First-principles data

r²SCAN+rVV10 predicts that Cu2ZnGeTe3S (Cm) (+1.2% uniaxial strain along [010]) has an atomic volume of 25 Å^3/atom. HSE06 predicts that As$_4$BGa$_2$In (Cm, no. 8) has a formation energy of -0.2 eV/atom. r²SCAN+D3(BJ) predicts that In₃GaTe₂SeS (Cm) (+6.75% shear deformation between [001] and [010]) has a strain energy of 10.48 meV atom⁻¹ and a shear stress component of 1.580 GPa. r2SCAN gives ZnO (F-43m) (-1.6% uniaxial strain along [110]) (remark: without LO-TO splitting) a top zone-centre optical mode of 402 cm⁻¹. In the lab, ZnO (P63mc) shows a highest zone-centre phonon of 552 cm⁻¹ (the silent B1 mode, at 10 K, by inelastic neutron scattering, on a single crystal).